First-principles data

cubic Co [Fm-3m, cubic] / TM / DOS near E<sub>F</sub> (about ±0.2 eV): 1.032 states/eV per atom / average band velocity magnitude at E<sub>F</sub>: 4.090 10⁵ m/s / spin polarisation near the Fermi level: -72.49 % / largest local magnetic moment (spin contribution): 1.695 μ_B; vs lab value: Co (cubic close-packed (fcc), nanocrystalline, Fm-3m): ordered moment = 1.8 μB (film, 21.6 nm, for Co, 300 K, SQUID magnetometry)
orthorhombic Au<sub>3</sub>Pd<sub>4</sub>(010) slab [Immm, orthorhombic], thickness t = 9.9 Å / r2SCAN meta-GGA / DOS near E<sub>F</sub> (about ±0.2 eV): 1.087 states/eV per atom
hexagonal AlCuZr(10-10) slab [P-62m, hexagonal], thickness t = 5.7 Å / r2SCAN meta-GGA / DOS near E<sub>F</sub> (about ±0.2 eV): 1.042 states/eV per atom
CuRuZn<sub>2</sub>, (110) thin film, thickness ~8 Å, Ag replacing the outermost Cu atoms / HSE06 hybrid DFT / DOS near E<sub>F</sub> (about ±0.2 eV): 0.220 states/eV per atom
tetragonal Co<sub>4</sub>NbTi<sub>5</sub>(110) slab [P4/mmm, tetragonal], thickness t = 4.2 Å / BEEF-vdW / DOS near E<sub>F</sub> (about ±0.2 eV): 1.119 states/eV per atom / largest local magnetic moment (spin contribution): 0.050 μ_B
rhombohedral Ca<sub>4</sub>S<sub>3</sub> [R-3m, rhombohedral] / v2-sregTM / DOS near E<sub>F</sub> (about ±0.2 eV): 0.203 states/eV per atom
monoclinic Au<sub>8</sub>Mg<sub>2</sub>Pd(001) slab [C2/m, monoclinic], thickness t = 6.2 Å / r2SCAN meta-GGA / DOS near E<sub>F</sub> (about ±0.2 eV): 0.337 states/eV per atom
cubic PPd<sub>2</sub>(311) slab [Fm-3m, cubic], thickness t = 8.5 Å / vdW-DF3-opt2 / DOS near E<sub>F</sub> (about ±0.2 eV): 0.675 states/eV per atom
In<sub>3</sub>Ir<sub>2</sub>Sc<sub>3</sub>, (10-10) thin film, ca. 13 Å thick, in the ordered crystal's own setting, outermost Sc sites occupied by Hf / mBEEF / DOS near E<sub>F</sub> (about ±0.2 eV): 0.703 states/eV per atom
hexagonal Al<sub>3</sub>Hf<sub>3</sub>Pd<sub>2</sub>Rh(10-10) slab [P-62m, hexagonal], thickness t = 18.6 Å / HSEsol / DOS near E<sub>F</sub> (about ±0.2 eV): 0.450 states/eV per atom
monoclinic P<sub>4</sub>V(001) slab [C2/m, monoclinic], thickness t = 9.8 Å / GGA-PBEsol / DOS near E<sub>F</sub> (about ±0.2 eV): 0.440 states/eV per atom
V3B2 [P4/mbm] / r2SCAN meta-GGA / DOS near E<sub>F</sub> (about ±0.2 eV): 0.330 states/eV per atom